First-principles data

rMS-RPBEl predicts that FeGaAl in Pmmm, no. 47 has a density of states within about 0.2 eV of the Fermi level of 0.520 states/eV per atom, a mean Fermi velocity of 4.759 10⁵ m/s, a spin polarisation near the Fermi level of -31.25 % and a largest spin moment on one atom of 0.718 μB.
r²SCAN+rVV10 gives VW4S6Se4 in P3m1, no. 156 a magnetic moment of 0.07 μB/atom.
DFT-r2SCAN predicts that Sr2AgSb in Fm-3m has a calculated band gap of 0.28 eV.
PET-MAD-S 1.6 (machine-learned potential) predicts that PbMgS2 in P3m1, no. 156 has a volume of 28.3 Å³/atom.
GFN1-xTB (tight binding) gives Ga3AlPAs3 in P3m1, no. 156 a shear modulus (Hill average) of 31.82 GPa, a Young's modulus (Hill average) of 81.15 GPa, an elastic constant C11 of 106.9 GPa, an elastic constant C12 of 42.81 GPa, an elastic constant C13 of 29.02 GPa and an elastic constant C33 of 126.4 GPa.
GLLB-SC gives Ru2As3P in Pm (+2.4% biaxial strain in the (001) plane) a calculated smallest direct gap of 0.856 eV.
DFT-r2SCAN gives AuCu2GeTe4 in Ama2, no. 40 a calculated band gap of 0.00 eV.
DFT-HSE06 predicts that Rb2PuCl6 in P-3m1 has a hole mass (harmonic mean over directions) of 2.467 m_e and a largest spin moment on one atom of 3.978 μB.
DFT-HSE06 predicts that neptunium monophosphide in Fm-3m, no. 225 has a magnetic moment of 1.84 μB/atom.
PET-OMAD-S (machine-learned potential) predicts that TiIrCu4 in F-43m has a volume of 12.3 Å³/atom.
DFT-PBEsol gives Fe3Si2 in R-3m, no. 166 (biaxial ε∥ = -1.5%, (0001) plane) a lattice constant a of 4.761 Å, a lattice constant c of 18.09 Å, a density of 6.274 g/cm³, a mean distance to the nearest neighbour of 2.363 Å, a shortest distance from Si to its first shell of neighbours of 2.357 Å and a longest distance from Si to its first shell of neighbours of 2.446 Å.
TASK gives Ga4As3P in P-43m a calculated band gap of 1.98 eV. Experiment gives Ga4As3P (alloy, F-43m) a band gap of 1.72 eV (film, photoluminescence).
HISS predicts that NiTlTe in C2/m, no. 12 has a density of states within about 0.2 eV of the Fermi level of 0.237 states/eV per atom.
SevenNet-l3i5 (machine-learned potential) predicts that Mg2AgAl in P6_3/mmc, no. 194 has a volume of 19.8 Å³/atom.
MACE-MPA-0 (machine-learned potential) gives Al4InGaP4As2 in Cm, no. 8 (under uniaxial strain of +4.5% in the [001] direction, other dimensions fixed) an energy relative to the unstrained cell of 19.26 meV/atom and a uniaxial stress, positive in tension of 5.851 GPa.
DFT-r2SCAN gives Cd2SnS3 in P-3m1, no. 164 a formation energy of -0.60 eV/atom.